Formula & Space group & System & Theory & Result & experiment \\
\hline
PtVSbS6 & P-1 & - & r²SCAN+rVV10 & E$_{form}$ -0.55 eV/atom & - \\
CsTi$_{3}$Bi$_{3}$(0 0 1) & Immm & - & r2SCAN & specific surface energy 0.16 J/m^2 & - \\
Pb$_{9}$TiO$_{11}$ & P4 & - & r²SCAN+rVV10 & magnetic moment 0.00 μB per atom & - \\
CsCuS & Cmcm & - & r²SCAN+rVV10 & mean atomic volume 32.6 A^3/atom & - \\
CdGa$_{2}$Bi$_{2}$Se & P6$_{3}$mc & start: HSE06 & G0W0 from HSE06 with spin-orbit coupling & energy margin of the topological classification (G0W0) 0.05 eV & - \\
tetragonal Na3SbS4 & P-421c & - & HSE06 & mean atomic volume 23.7 A^3/atom & volume = 23.39 Å³/atom (diffraction) \\
FeSc$_{2}$RuTe$_{6}$ & Pm & - & r²SCAN+rVV10 & maximum magnetic moment on an individual atom 3.35 μB; J$_{s}$ 0.00 T; magnitude of the spin polarization at the Fermi level 13 %; E(lowest non-FM order) − E(FM) -30 meV per magnetic atom & - \\
MoCr$_{3}$H$_{4}$ & P6$_{3}$/mmc & - & r2SCAN & magnetic moment 0.32 μB per atom & - \\
ScIn$_{3}$Se$_{6}$ & Pm & - & r²SCAN+rVV10 & mean atomic volume 27.0 A^3/atom & - \\
Mn$_{2}$NiGa & Fm$\bar{3}$m & - & r2SCAN & ρ 7.38 g/cc; crystal binding energy relative to isolated atoms 3.73 eV/atom; density of states at the Fermi level 0.507 per eV per atom & - \\
Na$_{4}$CaCd$_{3}$Zr$_{2}$O$_{10}$ & P1 & - & HSE06 & magnetic moment 0.00 μB per atom & - \\
Sr$_{2}$Nb$_{2}$O$_{5}$ & Cmcm & - & r2SCAN & mean atomic volume 14.1 A^3/atom & - \\